DFT results

formula  symmetry  case  theory  remark  mean atomic volume [Å³ per atom]  expt.
W3Si2  P4/mbm  -  HISS+SOC  -  14.0  -
coronene (C<sub>24</sub>H<sub>12</sub>)  -  -  HSE06+D3  -  9.7  volume 9.85 Å³/atom (diffraction)
KLaSn<sub>2</sub>O<sub>6</sub>  P4/mmm, no. 123  -2.4% uniaxial strain along [100]  vdW-DF-cx  -  13.7  -
HfZrTi6Mn4  I4/mmm  at 10 GPa  HSE  -  14.5  -
TiMo<sub>2</sub>TaTe<sub>8</sub>  P-6m2, no. 187  -  vdW-DF3-opt1  -  25.8  -
In2O  Fd-3m  -  r2SCAN+rVV10  -  58.7  -
Zr<sub>3</sub>TiO<sub>8</sub>  P-43m, no. 215  -2.4% biaxial strain in the (001) plane  HSE  -  10.5  -
CaTa2O6  P4/mmm  -  GGA-PBEsol  -  13.4  CaTa2O6 (Pnma): volume 12.41 Å³/atom (diffraction)
Pt<sub>7</sub>Pb  Fm-3m, no. 225  +1% biaxial strain in the (110) plane  SevenNet-0 (machine-learned potential)  -  16.7  -
Bi<sub>2</sub>Si<sub>3</sub>O<sub>9</sub>  P6<sub>3</sub>/m, no. 176  -0.75% biaxial strain in the (10-10) plane  GGA-PBEsol  -  13.6  -
V2Si  I4/mmm  -  vdW-DF-C09  -  12.9  -
MnZnF<sub>4</sub>  Pnc2, no. 30  -  GGA-PBEsol  not the ground state  12.1  -
3R-TaSe2  R3m  at 2 GPa  HSE06+D3(BJ)  -  19.8  TaSe2 (P63/mmc) at ambient pressure: volume 21.67 Å³/atom (diffraction)
montroydite (mercury(II) oxide)  -  -  PET-OMAD-S+D3(BJ) (machine-learned potential)  -  15.4  volume 16.07 Å³/atom (diffraction)
HfSnS<sub>4</sub>  C2/m, no. 12  -  HSE06+D3  -  23.3  -
Lu<sub>2</sub>SSe<sub>2</sub>  Immm, no. 71  -  WC  -  24.9  -
InAlPSb  Pmmm, no. 47  -  PET-OMAD-S (machine-learned potential)  -  20.8  -
AuCu2Mg  I-4m2  -  GGA-PBEsol  -  14.2  -
NbSn2  P6422  -  GGA-PBEsol  -  20.2  NbSn2 (Fddd): volume 22.12 Å³/atom (diffraction)
Ca3MgZn2N2P2  Pm  -  r²SCAN  -  17.7  -
WMo<sub>2</sub>Ni<sub>2</sub>  I4mm, no. 107  -  GGA-PBEsol  -  13.4  -
monoclinic sodium azide  -  -  AM05  -  15.3  -
Zn<sub>2</sub>SnSiP<sub>4</sub>  I-4, no. 82  -  DFT-LDA  -  20.1  -
MgHg2Zn3Te6  Pmm2  at 2 GPa  PET-MAD-S 1.6 (machine-learned potential)  -  30.2  -